Simulation summary

S2As2O9 (space group P2_1/c, #14), at 1.5 GPa / optB88-vdW / theoretical bandgap energy: 4.27 eV
Al5BNP3As2 (space group Pm, #6), (100) in-plane biaxial strain of +2% / CAM-B3LYP / theoretical minimum direct energy gap: 3.649 eV
Ga2Al4P3Sb3 (space group P-4m2), P-4m2 order with 22% unlike pairs / HSE06 hybrid DFT / theoretical bandgap energy: 1.10 eV
Sr3Pb5O8 (space group I4mm) / DFT (PBEsol) / formation enthalpy: -1.69 eV atom⁻¹
In2O3 (space group Cmc21), +3% biaxial strain in the (001) plane / HSEsol / theoretical minimum direct energy gap: 2.451 eV [lab value: unstrained In2O3 (cubic, Ia-3): band gap 2.8 eV (direct)]
C3H5N5 (space group P21/c), at 1 GPa / r2SCAN+D3(BJ) / d_max from H to its first coordination shell: 1.090 Å / ΔV/V: -6.102 %
Pb3CdSe4 (space group P4/mmm), -2% biaxial strain in the (100) plane / HSE06 hybrid DFT / theoretical bandgap energy: 0.31 eV
Sn3PtS8 (space group P-3m1, #164) / PET-MAD-S 1.6+D3(BJ) (machine-learned potential) / elastic stiffness constant C44: 12.77 GPa / Poisson's ratio (Hill): 0.254
BaMgAgGa (space group R3m), at 3 GPa / r2SCAN meta-GGA / density of electronic states g(E) within roughly 0.2 eV on either side of the Fermi level: 0.568 states/eV per atom / average electron speed at the Fermi level: 3.642 10⁵ m/s
CaY3Al8 (space group R3m, #160) / OFR2 (remark: doubtful: it includes the strain energy of another functional's geometry) / formation enthalpy: -0.51 eV atom⁻¹
ScHfTaO6 (space group P-31c, #163), (0001) in-plane biaxial strain of -0.75% / PET-OMat-S (machine-learned potential) / mean atomic volume: 12.3 Å^3/atom
ordered AlAs0.25Sb0.75 (space group R3m, #160) / BLYP / harmonic mean of the directional hole effective masses: 0.146 m_e
CoPd5 (space group Cmmm, #65), at 2.5 GPa / MEAM (force field) / mean atomic volume: 13.8 Å^3/atom
BeCu2SnTe4 (space group I-4, #82) / PET-MAD-S 1.6 (machine-learned potential) / mean atomic volume: 27.1 Å^3/atom
Ta5VCr2 (space group I4/mmm, #139), (110) in-plane biaxial strain of +4.5% / MACE-MPA-0 (machine-learned potential) / mean atomic volume: 16.8 Å^3/atom
WAlO4 (space group Cmmm, #65), (001) in-plane biaxial strain of +1.5% / r2SCAN meta-GGA / d_max from W to its first coordination shell: 2.009 Å / out-of-plane strain ε⊥ for the (001) orientation: -0.901 %
AlB2-type CrB2 (space group P6/mmm) / MS-PBEl / density of electronic states g(E) within roughly 0.2 eV on either side of the Fermi level: 0.405 states/eV per atom / average electron speed at the Fermi level: 3.424 10⁵ m/s / degree of spin polarisation around EF: 60.98 % / largest on-site spin moment: 2.024 Bohr magnetons [lab value: ordered moment 0.5 μB (hexagonal C32 (AlB2-type), single crystal, for Cr, neutron scattering)]
Nb3Si2 (space group P4/mbm, #127) / PET-OMat-S (machine-learned potential) / bulk modulus B: 187 GPa
PtCo3Ni (space group R3m, #160), uniaxially strained by -0.75% along [010] / r2SCAN meta-GGA / density of electronic states g(E) within roughly 0.2 eV on either side of the Fermi level: 0.945 states/eV per atom / degree of spin polarisation around EF: -71.15 % / largest on-site spin moment: 1.956 Bohr magnetons
Cd2TeSO8 (space group P-4m2, #115) / SOGGA / mean atomic volume: 27.1 Å^3/atom
Mn3Pt5 (space group P2/m, #10), (001) in-plane biaxial strain of +1% / HISS / total magnetic moment per atom: 0.00 μ_B/atom
ordered PbS0.2Te0.8 (space group R-3m, #166), (11-20) in-plane biaxial strain of +0.75% / DFT (PBEsol) / mean atomic volume: 32.0 Å^3/atom
C10H8BCl2N2 (space group P-1) / BEEF-vdW / formation enthalpy: -0.21 eV atom⁻¹
TiMnCo6 (space group P4/mmm, #123), (001) in-plane biaxial strain of +1.5%, no out-of-plane cell relaxation / PET-OMat-S (machine-learned potential) / strain energy per atom: 4.896 meV per atom / mean in-plane stress (negative in compression): 3.575 GPa
Ba5Sb2OSe (space group P4/mmm, #123) / TASK / theoretical minimum direct energy gap: 1.734 eV
LaAuZn2Si (space group Imm2, #44) / PET-MAD-S 1.6 (machine-learned potential) / G_VRH: 40.50 GPa / isotropic Young's modulus in the Voigt–Reuss–Hill (VRH) scheme: 105.5 GPa / Poisson's ratio (Hill): 0.302 / longitudinal sound speed in the polycrystalline material: 4.077 km/s / aggregate shear-wave velocity VS: 2.171 km/s / θD from the mean sound velocity: 270.1 K
Ba2GaAgO4 (space group P4/mmm, #123), at the lattice parameters of Ba2ScAgO4 / HSEsol / theoretical bandgap energy: 2.16 eV
CdGaAsSe (space group R3m, #160) / r2SCAN meta-GGA / bulk modulus B: 60 GPa
MnPtFe4 (space group Cmmm, #65) / mBEEF / total magnetic moment per atom: 2.55 μ_B/atom
Zr2TiWN4 (space group C2/m), -0.5% biaxial strain in the (100) plane / DFT (PBEsol) / theoretical bandgap energy: 0.00 eV
CrPd2Ag (space group P4/mmm), at 16 GPa / WC / total magnetic moment per atom: 0.82 μ_B/atom
ScTiSnN (space group P-6m2, #187) / TM (remark: doubtful: it includes the strain energy of another functional's geometry) / formation enthalpy: -1.29 eV atom⁻¹